With MACE-MPA-0 (machine-learned potential), we obtain for Al2 Ba1 O6 Ti1 [R-3] an E_form of -3.12 eV atom⁻¹. As measured, BaWO4 (I41/a) has a bulk modulus of 57 GPa. With DFT-PBEsol, we obtain for scheelite-type BaWO4 [I41/a] a bulk modulus of 63 GPa. Calculations on a lead-on-titanium substitution (PbTi) (site 3 of 3) in Hf1 N6 Ti5 [P2/m] (10% Pb-doped) with DFT (LDA) yield an average DOS within approximately ±0.4 eV of the Fermi level of 0.389 states/eV per atom. Calculations on the (001) surface plane of Fe1 Ni1 [C2/m] (12.8-Å-thick slab) with vdW-DF-C09 yield an average DOS within approximately ±0.2 eV of the Fermi level of 0.900 states/eV per atom, a spin polarization near E_F of -58.37 % and a largest on-site spin moment of 2.957 μB. With DFT-PBEsol, we obtain for the (100) surface plane of Br1 I5 Rb2 Si1 [I4mm] (15.8-Å-thick slab) an electron affinity of 5.31 eV. With revPBE, we obtain for Bi substituting for Se in Cd2HgSeTe2 [P3m1] (1 in 4) a calculated ε(lowest unoccupied) − ε(highest occupied) of 0.000 eV. Calculations on an arsenic-on-selenium substitution (AsSe) in beta-InSe (1/16 substitution) with PBE+rVV10L (remark: doubtful: the moment doesn't fit the electron count, so bands are partly filled on this k-mesh) yield a cell spin magnetic moment of 0.556 μB and a largest on-site spin moment of 0.055 μB. With DFT-PBEsol, we obtain for the (010) surface plane of C3 Ge5 [Cm] (8.4-Å-thick slab) a surface formation energy of 0.52 J/m^2. Calculations on Pd2TeSe3 [P21] with DFT-PBEsol yield an E_form of -0.30 eV atom⁻¹. With DFT-PBE, we obtain for the (100) surface plane of Bi1 Na1 Y1 [I4/mmm] (6.7-Å-thick slab) an average DOS within approximately ±0.2 eV of the Fermi level of 0.772 states/eV per atom. With DFT-PBEsol, we obtain for neutral barium on the molybdenum site (BaMo) in cubic perovskite BaMoO3 [Pm-3m] (supercell of 35 atoms) an average DOS within approximately ±0.4 eV of the Fermi level of 0.314 states/eV per atom. Calculations on neutral hafnium on the titanium site (HfTi) (site 1 of 2) in Hf1 O8 Ti3 [C2/m] (supercell of 36 atoms) with DFT-PBEsol yield a calculated largest E_g near the Fermi energy of 2.061 eV and a calculated ε(lowest unoccupied) − ε(highest occupied) of 2.061 eV. Calculations on the (0001) surface plane of Ni1 Si2 [P-3m1] (5.3-Å-thick slab) with SevenNet-l3i5 (machine-learned potential) yield a surface formation energy of 1.41 J/m^2. With DFT-PBE, we obtain for NbW2MoSi8 [Cmmm] (remark: doubtful: the average over energy may be far from the value at the Fermi level itself, and can even change the other way) an average DOS within approximately ±0.4 eV of the Fermi level of 0.236 states/eV per atom. With PBE0@PBE, we obtain for a sheet of SnBiSbS4 [R3m] (2 layers) a calculated E_g^dir of 1.577 eV. Calculations on the (110) surface plane of β-Zn2V2O7 [C2/m] (5.0-Å-thick slab) with PW91 (remark: doubtful: it includes the strain energy of another functional's geometry) yield a surface formation energy of 0.42 J/m^2. Calculations on the (001) surface plane of O3 Sn1 Zn1 [C2/m] (11.6-Å-thick slab) with DFT (LDA) yield an electron affinity of 6.35 eV. Calculations on Co1 Ge1 Ni1 Si1 [P21/m] with DFT-PBEsol yield an E_form of -0.48 eV atom⁻¹. Calculations on the (10-11) surface of IrPd [R-3m] (9.5 Å film) with DFT-PBE yield a surface formation energy of 1.90 J/m^2. Calculations on Hf2ZrC3 [C2/m] with LAK yield an average DOS within approximately ±0.4 eV of the Fermi level of 0.122 states/eV per atom. Calculations on neutral aluminum on the gallium site (AlGa) (site 4 of 6) in Al2 Ga9 In1 N12 [Cm] (24 atoms per supercell, pure elements as reference) with PET-MAD-S 1.6 (machine-learned potential) yield a ΔE_f of -1.87 eV. Calculations on the (010) surface of Sb4S3Te3 [C2/m] (8.2 Å film) with DFT (LDA) yield a mean distance to the closest neighbouring atom of 2.575 angstrom, a geometric slab thickness excluding atomic radii of 7.681 angstrom and a min. internuclear distance of 2.418 angstrom. As measured, Ba2ZrTiO6 (alloy, Pm-3m) has a band gap of 3.3 eV (diffuse reflectance). Calculations on Ba2ZrTiO6 [Fm-3m] with DFT-PBEsol yield a calculated largest E_g near the Fermi energy of 2.364 eV and a calculated ε(lowest unoccupied) − ε(highest occupied) of 2.364 eV. With DFT-PBEsol, we obtain for the (10-11) surface plane of Ba2 P1 [R-3m] (7.8-Å-thick slab) an average DOS within approximately ±0.2 eV of the Fermi level of 0.610 states/eV per atom. Calculations on ZrTiN2 [R-3m] with PET-OMAD-S (machine-learned potential) yield a V/N of 10.5 Å3/atom. Calculations on Au3 S3 Sb1 [R3c] with SevenNet-l3i5 (machine-learned potential) yield a Hill shear modulus of 10.10 GPa, a polycrystalline Young's modulus (Hill) of 25.97 GPa, an elastic modulus C11 of 30.26 GPa, an elastic modulus C12 of 10.93 GPa, an elastic modulus C13 of 17.30 GPa and an elastic modulus C33 of 32.28 GPa. Calculations on Mo substituting for Ti in Hf2ZrTi2N5 [C2/m] (1 in 6) with DFT-r2SCAN yield an average DOS within approximately ±0.4 eV of the Fermi level of 0.353 states/eV per atom. Calculations on a (10-10) film of TaNbC2 (about 8 Å thick, with P for the outermost C) with DFT-PBEsol yield a WF of 5.00 eV. With DFT-PBEsol, we obtain for the (100) surface plane of Cl1 Fe1 O3 Sr2 [P4/nmm] (7.7-Å-thick slab) (remark: not the ground state) an average DOS within approximately ±0.2 eV of the Fermi level of 0.199 states/eV per atom and a spin polarization near E_F of -70.26 %. With DFT-PBEsol, we obtain for Ge2 N4 Sn1 [P21/m] (remark: doubtful) a total (electronic + ionic) dielectric constant of 13.1. Calculations on an indium-on-zinc substitution (InZn) in zinc-blende ZnTe (1/16 substitution) with DFT-PBEsol yield a cell parameter a of 6.107 angstrom, an average distance from the dopant site to its 4 nearest neighbors of 2.884 angstrom and an atomic volume change ΔΩ/Ω_0 of 2.515 %. With DFT-PBEsol, we obtain for an oxygen-on-nitrogen substitution (ON) (site 1 of 3) in Ga1 N4 Sc3 [Pmmm] (6.25% O-doped) a cell parameter a of 3.123 angstrom, a lattice parameter b of 4.452 angstrom, a unit-cell edge length c of 6.200 angstrom, an average distance from the dopant site to its 6 nearest neighbors of 2.256 angstrom and an atomic volume change ΔΩ/Ω_0 of -0.333 %.